With PBEsol, we obtain for monoclinic Ba₂BiNbO₆ in C2/m a CBM effective mass of 0.48 m_e.

Calculations on tetragonal AgCuHgSiSe₄ in I4̄ with PBEsol yield a formation energy per atom of -0.25 eV/atom.

Calculations on red ZnP₂ ([001]–[100] shear strain: +1.5%) with r²SCAN yield an elastic strain energy of 0.679 meV atom⁻¹ and a τ_shear of 0.737 GPa.

With SevenNet-0 (machine-learned potential), we obtain for rhombohedral In₅NAs₃Sb in R3m (under 2 GPa pressure) (remark: without LO-TO splitting) a top zone-centre optical mode of 489 cm-1.

Calculations on tetragonal PdPt₃ in I4/mmm (same cell size and shape as PdCu₃) with r²SCAN (remark: without LO-TO splitting) yield a top zone-centre optical mode of 319 cm-1.

With r²SCAN+D3(BJ)-ATM, we obtain for tetragonal ordered Sn₀.₅Ge₀.₅O₂ in I4₁md a V/N of 10.7 A^3/atom.

With r²SCAN, we obtain for trigonal ordered Mg₀.₅Hg₀.₅Te in P3m1 a V/N of 34.7 A^3/atom.

Calculations on HfFeCoGa in F-43m with PET-OMat-S (machine-learned potential) yield a Hill shear modulus of 98.03 GPa, a Young's modulus (Voigt–Reuss–Hill average) of 247.0 GPa, a single-crystal elastic constant C11 of 304.0 GPa, a single-crystal elastic constant C12 of 105.3 GPa, a single-crystal elastic constant C44 of 97.14 GPa and a Poisson's ratio (Hill) of 0.260.

With HSE06, we obtain for tetragonal CdGa₂O₄ in P4̄2m a V/N of 14.2 A^3/atom.

In the lab, SiC (15-layer polytype, R3m) shows a size of the birefringence of 0.0474 (doped, at 584 nm, interference fringes in a prism). In the lab, SiC (15R, R3m) at ambient pressure shows an electronic permittivity of 6.52 (in the basal plane, 300 K) and a refractive index of 2.65 (in the basal plane). Calculations on 15R-SiC in R3m (at 20 GPa) with r²SCAN yield a wavenumber of the lowest-lying optical phonon at the Brillouin zone centre (negative if imaginary) of 171.2 cm-1, a ⟨ε∞⟩ of 6.446, a n_avg (long-wavelength limit, mean over directions) of 2.539 and a birefringence Δn (ne − no) of 0.045.

With HSE06, we obtain for tetragonal Hf₂TiAl in P4/mmm a D(E) averaged from about 0.2 eV below to about 0.2 eV above EF of 0.631 states/eV per atom and an average band velocity magnitude at EF of 3.453 10⁵ m/s.

Calculations on monoclinic Ag₂MnInO₄ in C2/m with HISS (remark: doubtful) yield a calculated energy gap of 2.72 eV.

Calculations on tetragonal ordered In₀.₂₅Al₀.₇₅As in I4̄2m with GW (G₀W₀@r²SCAN) yield a calculated energy gap of 2.19 eV.

With rVV10, we obtain for monoclinic AgAuS₂ in C2/m (uniaxially strained by +2% along [100]) a wavenumber of the lowest-lying optical phonon at the Brillouin zone centre (negative if imaginary) of 48.64 cm-1.

With HSE06, we obtain for tetragonal Ir₅Rh in P4/mmm a calculated energy gap of 0.00 eV.

With r²SCAN, we obtain for Ba2CaSnTe4 in P2/m a formation energy per atom of -1.56 eV/atom.

With SevenNet-l3i5 (machine-learned potential), we obtain for cubic Mn₂CoGa in F4̄3m (under biaxial strain of +0.8% in the (111) plane) a V/N of 12.6 A^3/atom.

With r²SCAN+D4, we obtain for monoclinic RbAlS₂ in C2/c a V/N of 27.9 A^3/atom.

Calculations on tetragonal ordered Mg₀.₂₅Cd₀.₇₅At₂ in I4̄2m with HSE06+D3 yield a largest normal-mode wavenumber at the simulation cell's Brillouin-zone center of 265.2 cm-1 and a mixing energy relative to MgAt₂ and CdAt₂ in the P42/nmc structure of 0.400 meV atom⁻¹.

Calculations on tetragonal VGeO₄ in I4̄ with PBEsol yield a V/N of 18.3 A^3/atom.

With LDA, we obtain for cubic Na₃TeF in Pm3̄m (under biaxial strain of -1.6% in the (001) plane) a wavenumber of the lowest-lying optical phonon at the Brillouin zone centre (negative if imaginary) of 118.8 cm-1.

With r²SCAN, we obtain for ScIn2 in P6/mmm a crystallographic density Dx of 6.668 g/cm^3, an average distance from each atom to its closest neighbor of 2.979 Å, a lattice parameter along the a axis of 4.906 Å, a unit-cell parameter c of 3.281 Å and an average In-site bond length (3 nearest neighbors) of 2.832 Å.

Calculations on orthorhombic WCo₂B₄ in Immm with r²SCAN yield a calculated energy gap of 0.00 eV.

Calculations on rhombohedral Au₂AgGa in R3̄m with PBEsol yield a formation energy per atom of -0.07 eV/atom.

Calculations on orthorhombic MgSnAsP in I2₁2₁2₁ with WC yield a direction-averaged hole mass mh (harmonic mean) of 0.190 m_e.

Calculations on monoclinic ordered InP₀.₆As₀.₄ in Cm (under 2 GPa pressure) with PBEsol yield a lattice parameter along the a axis of 13.84 Å, a b lattice parameter of 4.173 Å, a unit-cell parameter c of 10.22 Å, a crystallographic density Dx of 5.282 g/cm^3, an average distance from each atom to its closest neighbor of 2.538 Å and an average In-site bond length (4 nearest neighbors) of 2.556 Å.

With MS2, we obtain for tetragonal NaBGeO₄ in I4̄ (remark: doubtful: it includes the strain energy of another functional's geometry) a formation energy per atom of -2.03 eV/atom.

With r²SCAN, we obtain for cubic Sc₂AgIn in Fm3̄m a wavenumber of the lowest-lying optical phonon at the Brillouin zone centre (negative if imaginary) of 70.41 cm-1.

When Bi2O3 (P-421c) is measured, the volume is 16.88 Å³/atom (diffraction). Calculations on tetragonal β-Bi₂O₃ with PET-MAD-S 1.6+D3(BJ) (machine-learned potential) yield a V/N of 16.9 A^3/atom.

Calculations on rhombohedral Mg₄Se₃O₅ in R3 with PBEsol yield a formation energy per atom of -1.36 eV/atom.

Calculations on IrRuSi2 in Pmn21 with PBEsol yield a wavenumber of the lowest-lying optical phonon at the Brillouin zone centre (negative if imaginary) of 103.2 cm-1, a total EPC strength λ of 0.324 and a mean free path of electrons at room temperature of 6.575 nm.

With PBEsol, we obtain for Sr2MgAu in Amm2 a resistivity ρ at 300 K of 25.4 micro-ohm cm.